DFT results

Sc3Rh4Cu [R-3m], neutral Rh on the Sc site (8-fold site), 32-atom supercell, elemental reference states by HSE (remark: doubtful: it includes the strain energy of another functional's geometry) -> E_form 3.73 eV
VSe2 [P63/mmc], nanosheet, 4-layer-thick film by HSE06+D3(BJ) -> net magnetization 0.35 μB/atom
DyAl3, thin film exposing the (111) face, approx. thickness 7 Å, Sc instead of the outermost Dy by r²SCAN (remark: doubtful) -> net magnetization 0.40 μB/atom
CaAg2GeSi [I4mm], neutral vacant Si site, 25-atom supercell, elemental reference states by PET-OMat-S (machine-learned potential) -> E_form 0.91 eV
Sr4SiGe3 [Pmm2], Ga substituting for Ge (site 1 of 3), 1 in 12 by SG4 -> electronic density of states near the Fermi level (within about 0.4 eV) 0.414 states/eV per atom
EuAg5 [P6/mmm], substitutional La impurity at the Eu site, 1 in every 6 substituted by PET-OMat-S (machine-learned potential) -> energy of substitution 0.11 eV
Zn8SeTe7 [P3m1], neutral vacant Te site (site 4 of 7), 48-atom supercell, elemental reference states by DFT-LDA (remark: doubtful: it includes the strain energy of another functional's geometry) -> E_form 3.28 eV
Ca2AgZn5 [P21/m], neutral vacant Zn site (8-fold site), 32-atom supercell, elemental reference states by r²SCAN -> E_form 1.09 eV
Mo2CoNi [I4/mmm], (100) surface, 5.5 Å thin film by SevenNet-0 (machine-learned potential) -> E_surf 2.64 J m⁻²
Nb3SiN [Cmcm] by PBEsol+DMFT -> largest persistent d-electron local moment in the paramagnet 0.071 μ_B, highest instantaneous on-site magnetic moment of the d electrons 1.693 μ_B, ratio of the quasiparticle effective mass to the band mass 1.094
UAsTe [P4/nmm], (100) surface, 6.1 Å film by GGA-PBEsol -> electronic density of states near the Fermi level (within about 0.2 eV) 2.274 states/eV per atom, DOS spin polarization near E_F 99.41 %, largest on-site spin moment 2.236 μ_B
Zr2TiAl3 [P63/mmc], (10-10) surface, 9.3 Å film by r²SCAN -> E_surf 1.72 J m⁻²
MgRh2PtB [P4/mmm], C substituting for B, 1 in 8 by r2SCAN+SOC (remark: doubtful: it includes the strain energy of another functional's geometry) -> energy of substitution 1.03 eV
keatite (SiO2) [P43212], Pd substituting for Si (site 1 of 2), 1 in 12 by r²SCAN -> energy of substitution 10.80 eV
LaScNi2Si2 [P-3m1], (11-20) surface, 4.1 Å thin film by HISS -> electronic density of states near the Fermi level (within about 0.2 eV) 0.482 states/eV per atom
Na2CdSnS4 [I-4], (100) surface, 12.9 Å thin film by GGA-PBEsol -> IP 5.96 eV
Mg3Zn4O7 [Imm2], neutral O vacancy (site 3 of 4), 28-atom cell, from the pure elements by GGA-PBEsol -> E_form 4.29 eV
In5Ga2P3As4 [Cm], neutral vacant In site (site 2 of 5), calculated in a cell of 42 atoms by r2SCAN+D3(BJ)-ATM (remark: doubtful: the moment doesn't fit the electron count, so bands are partly filled on this k-mesh) -> net μ_spin per cell 0.777 μ_B, largest on-site spin moment 0.249 μ_B
LaAuGa2 [R-3m], substitutional Si impurity at the Ga site, 1 in every 16 substituted by r2SCAN+SOC (remark: doubtful: it includes the strain energy of another functional's geometry) -> energy of substitution 0.09 eV
TiPt4Se8Te2 [P3m1], neutral vacant Te site (site 1 of 2), calculated in a cell of 45 atoms by r2SCAN+D3(BJ) -> mean radial displacement of the defect's first coordination shell (positive outward) -0.069 Å, max. displacement of host atoms 0.128 Å
ZrS [P4/nmm] by r2SCAN+SOC -> electronic density of states near the Fermi level (within about 0.4 eV) 0.584 states/eV per atom
Mn2Fe2CoPd2Ni [Fmmm] by MACE-MPA-0 (machine-learned potential) -> VRH shear modulus G 70.09 GPa, Hill Young's modulus E_H 181.8 GPa, max. Γ phonon freq. (computed cell) 261.4 1/cm, ν_VRH 0.297, speed of sound (longitudinal, polycrystalline) 5.269 km s⁻¹, shear sound speed (polycrystalline) 2.833 km s⁻¹
FePtPdNi5 [P4/mmm], neutral vacant Pt site, calculated in a cell of 32 atoms by BEEF-vdW -> electronic density of states near the Fermi level (within about 0.4 eV) 1.117 states/eV per atom, DOS spin polarization near E_F -55.15 %, net μ_spin per cell 26.48 μ_B, largest on-site spin moment 2.930 μ_B
Mg2Zn2Te3Se [Pm] by GGA-PBEsol -> conduction-band effective mass 0.14 m_e
Ba2ZrRuO6 [Fm-3m] by HSE -> electronic density of states near the Fermi level (within about 0.4 eV) 0.023 states/eV per atom, DOS spin polarization near E_F -98.87 %, largest on-site spin moment 1.339 μ_B
NbIr3 [Pm-3m], Sb substituting for Ir, 1 in 24 by r2SCAN+SOC -> energy of substitution 2.06 eV
Cu2ZnI4 [I-42m] by DD-RSH-CAM -> calculated width of the largest electronic gap close to E_F 4.220 eV, calculated energy gap between occupied and unoccupied states 4.220 eV [experimental value: Cu2ZnI4 (I-42m): band gap 3.1 eV (film, optical absorption)]
Cs2TaCl4I2 [I4/mmm] by GGA-PBEsol -> ΔH_f -1.53 eV atom⁻¹
YRuGa [P-6m2], neutral Y on the Ga site, calculated in a cell of 36 atoms by GGA-PBEsol -> electronic density of states near the Fermi level (within about 0.4 eV) 0.689 states/eV per atom
CsRbSn2Bi2 [Cm] by GGA-PBEsol -> mean atomic volume 41.1 Å³ per atom
Sr2Pd4Zn5 [Fmmm], substitutional In impurity at the Zn site (site 3 of 3), 1 in every 15 substituted by GGA-PBEsol -> electronic density of states near the Fermi level (within about 0.4 eV) 0.375 states/eV per atom
Ba5SnS6 [C2/m], (010) surface, 6.6 Å thin film by HSE -> calculated minimum direct band gap 1.930 eV